First-principles data

Task: estimate the DFT (PBEsol) result for Ga3AlRu4 [Im-3m].
Answer: bulk modulus B 228 GPa

Task: estimate the DFT (PBEsol) result for BiSb3Nb4O16 [P1] (remark: doubtful: the cell isn't fully relaxed).
Answer: bulk modulus B 73 GPa

Measurements on HfO2 (P21/c) find a bulk modulus of 195 GPa (X-ray diffraction under pressure).
Q: What does PET-OMAD-S (machine-learned potential) give for m-hafnium dioxide (pressurized to 2 GPa)?
A: The bulk modulus B is 182 GPa.

Q: What does PET-OMat-S (machine-learned potential) give for BiAgCa [F-43m]?
A: The bulk modulus B is 45 GPa.

Q: What does DFT (PBEsol) give for Pt2SeS [Fmmm]?
A: The bulk modulus B is 132 GPa.

Task: estimate the GFN1-xTB (tight binding) result for C3Ge2Si [Imm2].
Answer: bulk modulus B 169 GPa

Q: What does SevenNet-0 (machine-learned potential) give for CuPt2Ti [I4/mmm]?
A: The bulk modulus B is 197 GPa.

Task: estimate the vdW-DF-cx result for Ba4PBiO [I4mm].
Answer: bulk modulus B 39 GPa